Calculated properties

Task: estimate the r²SCAN result for YbNi2 (Fd-3m).
Answer: volume 14.6 Å³/atom
Experimentally, it has a volume of 14.91 Å³/atom (diffraction).

Task: estimate the r²SCAN result for Sr6Co4O13 (Cmmm).
Answer: volume 13.1 Å³/atom

Q: What does r²SCAN give for ScInTe2 (R-3m)?
A: The volume is 30.8 Å³/atom.

Q: What does r²SCAN+rVV10 give for Sm4Cu5P7 (I-42m)?
A: The volume is 17.3 Å³/atom.

Q: What does r²SCAN+rVV10 give for Y6GaTe2S3 (C2/m)?
A: The volume is 24.4 Å³/atom.

Q: What does r²SCAN give for Fe4Ir (I4/m)?
A: The volume is 12.4 Å³/atom.

Task: estimate the r²SCAN+rVV10 result for 1T-ZrTe2 (P-3m1).
Answer: volume 31.1 Å³/atom

Q: What does HSE give for NiAl15W8O48 (P312)?
A: The volume is 9.3 Å³/atom.

Task: estimate the r²SCAN result for Dy5Co2Ru (I4/mcm).
Answer: volume 22.2 Å³/atom

Task: estimate the r²SCAN result for MgCoNi (Amm2).
Answer: volume 13.0 Å³/atom

Q: What does r²SCAN give for Mo2Be3B2 (C2/m)?
A: The volume is 9.3 Å³/atom.

Task: estimate the r²SCAN+rVV10 result for Sr3GaP3 (Cmce).
Answer: volume 26.4 Å³/atom
Experimentally, Sr3GaP3 (Cmce) has a volume of 26.57 Å³/atom (200 K, diffraction).

Q: What does r²SCAN+U give for La11V4O26 (P-1)?
A: The volume is 16.0 Å³/atom.

Q: What does r²SCAN+rVV10 give for In3Te4 (R-3m)?
A: The volume is 31.1 Å³/atom.

Q: What does r²SCAN+rVV10 give for dibarium germanate (Pna2_1)?
A: The volume is 16.7 Å³/atom.

Q: What does r²SCAN give for Zr6CoAs2 (P-62m)?
A: The volume is 19.4 Å³/atom.

Q: What does r²SCAN+rVV10 give for Cs2ZrTe3O12 (R-3m)?
A: The volume is 15.3 Å³/atom.

Q: What does MS2 give for PdCu3Ga8 (P4/mmm)?
A: The volume is 15.3 Å³/atom.

Q: What does r²SCAN give for Ba2B10O17 (P-1)?
A: The volume is 10.8 Å³/atom.
In experiments on it, the volume is 10.64 Å³/atom (296 K, diffraction).

Q: What does r²SCAN give for Ca3Pd2 (R-3)?
A: The volume is 25.9 Å³/atom.

Q: What does r²SCAN give for PtSi15C16 (I-42m) (NSP calculation)?
A: The volume is 10.5 Å³/atom.

Task: estimate the r²SCAN result for AgAl5S8 (F-43m).
Answer: volume 18.5 Å³/atom

Q: What does r²SCAN+U give for Mg3CrV16O36 (P1)?
A: The volume is 11.6 Å³/atom.

Q: What does r²SCAN give for TmCu2Ge2 (I4/mmm)?
A: The volume is 16.3 Å³/atom.
Experimentally, it has a volume of 16.46 Å³/atom (diffraction).